How well do first-principles methods describe C8H10Li4O13 (C2221)?

Volume. Calculations give 8.94 Å³/atom with r²SCAN+rVV10. Measurements give 9.24 Å³/atom (120 K, diffraction).